Computed values

At the PBE level, HfTaC (space group P3m1, no. 156) shows a density of 13.68 g/cm³, a mean distance to the nearest neighbour of 2.229 Å, a lattice constant a of 3.185 Å, a lattice constant c of 5.134 Å and a mean distance from the Hf site to its 3 nearest neighbours of 2.280 Å.
At the PBE level, alpha-Ti (space group P63/mmc) (+1.5% uniaxial strain along [11-20]) shows a density of states within about 0.2 eV of the Fermi level of 1.059 states/eV per atom and a mean Fermi velocity of 2.777 10⁵ m/s.
According to PBE, NaO (space group P6̄2m, no. 189) (biaxial ε_∥ = -2.4%, (112̄0) plane) has a volume of 12.4 Å³/atom. As measured, unstrained NaO (P-62m) has a volume of 12.48 Å³/atom (diffraction).
According to PBE, W₂PtNi (space group Pmmm, no. 47) (biaxial ε_∥ = +0.5%, (001) plane) has a density of states within about 0.2 eV of the Fermi level of 0.822 states/eV per atom, a mean Fermi velocity of 3.478 10⁵ m/s, an energy relative to the unstrained cell of 1.333 meV/atom and a mean in-plane stress, positive in tension of 2.816 GPa.
At the PBE level, Sc2GaN3 (space group I4/mmm) (-3.6% uniaxial strain along [001], other dimensions held) shows a calculated band gap of 0.35 eV.
According to PBE+D3(BJ), diamond (C) (biaxial ε_∥ = +2%, (001) plane) has a calculated smallest direct gap of 5.115 eV. Experimentally, unstrained C (diamond, Fd-3m) has a smallest direct gap of 7.3 eV.
At the LDA level, delta-WN shows a density of states within about 0.2 eV of the Fermi level of 0.481 states/eV per atom and a mean Fermi velocity of 7.393 10⁵ m/s.
At the PBE level, Na2AgCuO4 (space group Amm2) (+1.5% biaxial strain in the (100) plane) shows a lattice constant a of 5.647 Å, a lattice constant b of 3.793 Å, a lattice constant c of 11.31 Å, a density of 3.858 g/cm³, a mean distance to the nearest neighbour of 2.020 Å and a shortest distance from Na to its first shell of neighbours of 2.384 Å.
At the PBE level, ScAlIn₂N₄ (space group P2/m, no. 10) ((001) biaxial strain, ε_∥ = +2%, ε_⊥ = 0) shows an energy relative to the unstrained cell of 12.51 meV/atom and a mean in-plane stress, positive in tension of 8.241 GPa.
According to PBE, MnFePtNi₅ (space group Imma, no. 74) (remark: doubtful: it includes the strain energy of another functional's geometry) has an energy relative to the Amm2 order of -0.924 meV/atom.
At the PET-MAD-S 1.6+D3(BJ) (machine-learned potential) level, Mo₂S₂SeTe (space group P3m1, no. 156) (ε_[112̄0] = +2%, uniaxial) shows an energy relative to the unstrained cell of 4.211 meV/atom and a uniaxial stress, positive in tension of 3.333 GPa.
At the PET-OMat-S (machine-learned potential) level, SnGe₂Si (space group Cm, no. 8) (ε_[100] = -1.5%, uniaxial) shows a volume of 25.6 Å³/atom.
At the PBEsol level, alpha-ZrSi (space group Pnma, no. 62) (biaxial ε_∥ = -2.4%, (001) plane) shows a density of states within about 0.2 eV of the Fermi level of 0.274 states/eV per atom, an energy relative to the unstrained cell of 21.77 meV/atom and a mean in-plane stress, positive in tension of -8.725 GPa.
According to SevenNet-0+D3(BJ) (machine-learned potential), BaSrCuO3 (space group Imm2) (+2% biaxial strain in the (001) plane, other dimensions held) has an energy relative to the unstrained cell of 7.577 meV/atom and a mean in-plane stress, positive in tension of 3.616 GPa.
At the rVV10 level, Ga₄TeSeS₂ (space group P3m1, no. 156) (biaxial ε_∥ = +0.5%, (0001) plane) shows a lowest optical phonon at the zone centre (negative if imaginary) of 20.57 cm⁻¹.
According to r²SCAN+rVV10, Zr₃VS₈ (space group P2/m, no. 10) has a density of states within about 0.4 eV of the Fermi level of 0.231 states/eV per atom, a spin polarisation near the Fermi level of 80.39 % and a largest spin moment on one atom of 1.233 μB.
At the PBE+D3 level, Li9Sn4 (space group P63/mmc) (+0.8% biaxial strain in the (0001) plane) shows a density of states within about 0.4 eV of the Fermi level of 0.237 states/eV per atom.
According to PBEsol, a sheet of AlVSe2Te2 has a lattice constant a of 3.294 Å, a lattice constant b of 6.555 Å, a mean distance to the nearest neighbour of 2.544 Å and a height between the outermost atoms of 3.331 Å.
At the PBE level, AuSn3 (space group Fm-3m) shows a formation energy of 0.06 eV/atom.
According to LDA, InGaSe₂ (space group R3m, no. 160) has a shear modulus (Hill average) of 18.03 GPa, a Young's modulus (Hill average) of 45.18 GPa, an elastic constant C11 of 84.78 GPa, an elastic constant C12 of 25.04 GPa and an elastic constant C13 of 13.31 GPa.
According to PBE, Sc3GaO6 (space group R32) (R32 order with 38% unlike pairs) has an energy relative to the R3 order of 0.079 meV/atom.
At the HSE06@PBE level, HfZr₃O₈ (space group P4̄m2, no. 115) (+3.6% axial strain along [001] at fixed cross-section) shows a calculated band gap of 6.23 eV.
At the PBE level, Fe₄Co₂PtNi (space group Amm2, no. 38) (ε_[100] = -2.4%, uniaxial) shows a density of states within about 0.2 eV of the Fermi level of 0.747 states/eV per atom, a spin polarisation near the Fermi level of -59.34 % and a largest spin moment on one atom of 2.774 μB.
According to HSE06@PBE, a sheet of Zr3Cl4F2 (-1.5% uniaxial strain in its plane, at right angles to a shortest lattice vector) has a calculated smallest direct gap of 1.807 eV.
According to GFN1-xTB (tight binding), IrCo3Si4 (space group R3) has a bulk modulus of 172 GPa.
At the PBE level, Na₃HF₂ (space group C2/m, no. 12) (+1.6% axial strain along [100] at fixed cross-section) shows an energy relative to the unstrained cell of 0.586 meV/atom and a uniaxial stress, positive in tension of 1.045 GPa.
At the PET-OMat-S (machine-learned potential) level, CoPd₃Si₈ (space group Cmmm, no. 65) shows a lowest optical phonon at the zone centre (negative if imaginary) of 29.17 cm⁻¹.
At the PBE level, a sheet of BiSbTe₃ (remark: doubtful) shows a calculated smallest direct gap of 1.113 eV.
At the PET-MAD-S 1.6 (machine-learned potential) level, InGaPAs (space group P-4m2) shows a volume of 24.2 Å³/atom.
At the rigid-ion Morse (force field) level, t-ZrO₂ (biaxial ε_∥ = +3.6%, (001) plane) (remark: doubtful) shows an energy relative to the unstrained cell of 61.56 meV/atom and a mean in-plane stress, positive in tension of 23.24 GPa.
At the PBE level, Ga₃AsSb₂ (space group Imm2, no. 44) shows a lowest optical phonon at the zone centre (negative if imaginary) of 55.01 cm⁻¹.
According to PBEsol, MgZnSn₂O₆ (space group R3, no. 146) has a calculated smallest direct gap of 2.077 eV.